Simulation summary

Formula & Space group & System & Method & Calculated band gap E$_{g}$ [eV] & observed \\
\hline
orthorhombic ruthenium diboride & - & +1% biaxial strain parallel to (100) & PBEsol+DMFT & 0.00 & unstrained RuB2 (orthorhombic layered, puckered boron honeycomb, Pmmn): band gap 0 eV (metallic, no gap) \\
Nb3Te & Pm-3n & - & PBEsol+DMFT & 0.00 & band gap 0 eV (A15, a metal, no gap) \\
LaCuOTe & P4/nmm & - & MS0 & 1.27 & band gap 2.3 eV (ZrCuSiAs type) \\
SnCd$_{3}$Se$_{4}$ & No. 121 & - & r²SCAN & 1.25 & - \\
pyrochlore lutetium titanate & - & (001) in-plane biaxial strain of +1%, no out-of-plane cell relaxation & HSE & 4.28 & - \\
3R-MoSe2 & R3m & +2.4% biaxial strain in the (0001) plane, other dimensions held & HSE06+D3(BJ) & 1.06 & MoSe2 (R3m): optical gap 1.54 eV (nanostructure, 1 layer, photoluminescence) \\
ordered K$_{1.5}$Rb$_{0.5}$InSb & No. 6 & constrained to the K$_{3}$RbAg$_{2}$Sb$_{2}$ lattice & HSE & 0.00 & - \\
CuCdOS & No. 129 & +1.5% biaxial strain parallel to (100) & HSE & 0.00 & - \\
sulphur trioxide & No. 14 & strained +1.5% in shear between [001] and [010] & rVV10 & 4.74 & - \\
Sn3AsO4F3 & R3 & - & WC & 2.89 & - \\
α-MgCl2 & R-3m & +1.8% shear strain between [1-100] and [11-20] & r²SCAN+D4 & 6.47 & unstrained MgCl2 (R-3m): band gap 9.2 eV \\
Ni5SiAs & P4/mmm & -1% uniaxial strain along [001] & HSE & 0.00 & - \\
Zn$_{3}$SnSe$_{4}$ & No. 160 & - & r²SCAN & 0.55 & - \\
B2CTe & I-42d & - & evGW0@r²SCAN & 0.91 & - \\
ordered Sn$_{0.25}$Si$_{0.75}$ & No. 160 & - & HSE & 0.69 & - \\
ordered BiSI$_{0.75}$Cl$_{0.25}$ & No. 8 & constrained to the Bi$_{4}$Se$_{4}$I$_{3}$Cl lattice & HSE06+D3(BJ) & 2.14 & - \\
gallium sesquisulfide & No. 60 & - & HSE & 1.58 & Ga2S3 (α, monoclinic, Cc): optical gap 3.44 eV \\
Ga$_{2}$BAs$_{3}$ & No. 119 & +1.5% biaxial strain parallel to (001) & MS-PBEl & 0.73 & - \\
NiAs-type ScTe & P63/mmc & +2% uniaxial strain along [1-100], other dimensions held & AM05 & 0.00 & - \\
HfTa$_{3}$C$_{4}$ & No. 47 & constrained to the Ta$_{3}$TiC$_{4}$ lattice & DFT-LDA & 0.00 & - \\
Sn$_{3}$H$_{12}$GaN & No. 160 & - & HSE06+D3 & 4.71 & - \\
ordered Mg$_{0.2}$Cd$_{0.8}$S$_{0.2}$Se$_{0.8}$ & No. 160 & - & PBEsol0 & 2.38 & - \\
Ga$_{5}$In$_{2}$P$_{3}$As$_{4}$ & No. 160 & - & HISS & 1.74 & - \\
AuCa$_{2}$P & No. 225 & - & GGA-PBEsol & 0.26 & - \\